Computed values

Ga2In3P5 (Imm2) by HSE06@PBE → calculated minimum direct band gap 1.716 eV
Na3CuO3 (P42/mnm), +1.5% biaxial strain in the (110) plane, other dimensions held by DFT (LDA) (remark: doubtful) → directionally averaged hole effective mass (harmonic mean) 6.522 mₑ
wurtzite InP, +4.5% shear strain between [11-20] and [1-100] by DFT (LDA) (remark: doubtful: the gap is so narrow that the bands may be crossed or inverted) → calculated minimum direct band gap 0.141 eV [measured: InP (P63mc): band gap = 1.42 eV (nanostructure, 300 K, photoluminescence)]
α-HgI2 (P42/nmc), +1.2% biaxial strain in the (001) plane by vdW-DF-cx (remark: doubtful: it relaxed to a cell whose proportions differ from the given one's by over 8%) → strain energy 0.562 meV per atom, half-trace of the in-plane stress tensor (compression negative) 0.178 GPa
Sb2SeTe2 (R3m), +1.6% biaxial strain in the (0001) plane by PBE+D3(BJ) → (0001) out-of-plane strain -1.746 %
karelianite (V2O3) by rSCAN → maximum local spin moment 1.226 μB [measured: ordered moment = 1.2 μB (for V)]
Hf2SnSiO8 (I-4m2), +3% biaxial strain in the (001) plane by DFT-PBE (remark: doubtful) → total (electronic + ionic) dielectric constant 36.9
NbMo3S8 (Pmm2), +1.5% shear strain between [100] and [001] by DFT (LDA) → calculated band gap 0.00 eV
KTiSe2 (R3m), -4.5% biaxial strain in the (0001) plane by DFT-PBEsol → (0001) out-of-plane strain 2.974 %
alpha-B (R-3m), -2.4% biaxial strain in the (10-10) plane by DFT-PBEsol → lattice constant c 12.21 angstrom, ρ_calc 2.611 g cm⁻³, mean distance to the closest neighbouring atom 1.696 angstrom, shortest B–X distance (X in the first shell) 1.633 angstrom, maximum distance from B to its first-shell neighbors 1.994 angstrom, (10-10) out-of-plane strain 0.786 % [measured: unstrained B (α-rhombohedral, R-3m): a = 4.908, c = 12.567 Å (hexagonal axes); unstrained B (β-rhombohedral, R-3m): density = 2.35 g/cm³ (293 K)]
NiTe (P63/mmc), on the lattice of TiTe by DFT-PBE → mean distance to the closest neighbouring atom 2.801 angstrom, mean bond length between the Ni site and its 6 nearest neighbours 2.801 angstrom
KLiTe (P4/nmm), -1.5% biaxial strain in the (001) plane by rev-vdW-DF2 → strain energy 1.743 meV per atom, half-trace of the in-plane stress tensor (compression negative) -0.649 GPa
SnNbGe2 (P-4m2) by DFT-PBE → near-Fermi-level density of states (DOS, window half-width ≈ 0.2 eV) 0.771 states/eV per atom, Fermi velocity averaged over the Fermi surface 3.508 10⁵ m/s, Voigt–Reuss–Hill shear modulus 5.64 GPa, polycrystalline Young's modulus (Hill) 16.35 GPa, elastic stiffness c11 62.71 GPa, elastic stiffness c12 48.18 GPa
BiSb2S3 (P3m1) by DFT-HSE06 → calculated band gap 0.16 eV
MgCr2O4 (Fd-3m) by DFT-HSE06 (remark: not the ground state) → net magnetization 0.86 Bohr magnetons per atom
KBiTi2O6 (Fm-3m) by HSEsol → calculated minimum direct band gap 3.202 eV [measured: K0.5Bi0.5TiO3 (alloy, P4mm): optical gap = 3.01 eV (ceramic, direct, UV-visible)]